[optB88-vdW] cuprite (Cu₂O): elastic stiffness coefficient c11 = 105.7 GPa, elastic stiffness coefficient c12 = 105.7 GPa, elastic stiffness coefficient c44 = -5.12 GPa; vs observed: C11 = 121 GPa, C12 = 100.3 GPa (pulse-echo), C44 = 12.1 GPa (pulse-echo)
[DFT (PBEsol)] hexagonal perovskite RbNiCl₃: average volume per atom = 23.8 Å3/atom; vs observed: volume = 24.74 Å³/atom (diffraction)